Computed values

Within HSE03, a (11-20)-oriented slab of BeSiP2 (film thickness ~11 Å, plane indexed on the ordered lattice, Sb replacing the outermost P atoms) is found to have a computed Eg of 0.63 eV. A neutral O vacancy (site 1 of 8) in NaV3O8 (space group P21/m) (48-atom cell, from the pure elements) was studied in r2SCAN meta-GGA (remark: doubtful: it includes the strain energy of another functional's geometry), where its defect formation energy equals 3.97 eV. In_Pd in rhombohedral PdNi (space group R-3m, No. 166) (doped with 12.5% indium) was studied in DFT-LDA (remark: doubtful), where its net spin magnetisation per cell equals 5.896 μB. Within PBEsol+D3(BJ), tetragonal ordered CdSe0.5S0.5 (space group P-4m2, No. 115) is found to have an average volume per atom of 25.5 Å^3/atom. A neutral Li interstitial in LiNbO2 (space group P63/mmc) (under +1% of biaxial strain in the (0001) plane, 32-atom cell, from the pure elements) was studied in SevenNet-l3i5 (machine-learned potential), where its defect formation energy equals 0.67 eV. Within DFT (PBEsol), a (11-20)-oriented rhombohedral ZrRuN2 surface (space group R-3m, No. 166) (8.2 Å slab) is found to have a mean nearest-neighbor separation of 2.115 Å, a height difference between the highest and lowest nuclei in the film of 6.506 Å and a smallest interatomic separation of 2.071 Å. Within DFT (PBE), a (0001)-oriented alpha-quartz BeF2 surface (space group P3_121, No. 152) (8.7 Å slab) is found to have a CBM depth below vacuum of 2.02 eV. Within DFT (PBE), a (100)-oriented slab of VO2 (thickness ≈ 9 Å, Se substituted for the outermost O) is found to have an average DOS within approximately ±0.2 eV of the Fermi level of 0.464 states/eV per atom, a spin polarization around the Fermi energy of 71.71 % and a maximum site-projected spin moment of 1.460 μB. trigonal In3AlGa2N6 (space group P31m, No. 157) was studied in r2SCANh (remark: doubtful: it includes the strain energy of another functional's geometry), where its mixing energy relative to InGaN2 and InAlN2 in the P3m1 structure equals -1.446 meV atom⁻¹. a (100)-oriented orthorhombic VNbS4 surface (space group Cmmm, No. 65) (8.2 Å slab) was studied in DFT (PBE), where its average DOS within approximately ±0.2 eV of the Fermi level equals 0.891 states/eV per atom. Within DFT (PBE), a (11-20)-oriented rhombohedral ordered Cd0.5Zn0.5Se surface (space group R3m, No. 160) (4.2 Å slab) is found to have a computed Eg of 2.09 eV. In the lab, bulk Cd0.5Zn0.5Se (alloy, F-43m) shows a band gap of 2.1 eV (experimental value quoted from Adachi's 2009 compilation). Within DFT (PBEsol), Cs_i^0 in cubic CsOs2O6 (space group Fd-3m, No. 227) (cell size N_atoms = 36) (remark: doubtful: the average over energy may be far from the value at the Fermi level itself, and can even change the other way) is found to have an average DOS within approximately ±0.4 eV of the Fermi level of 0.541 states/eV per atom.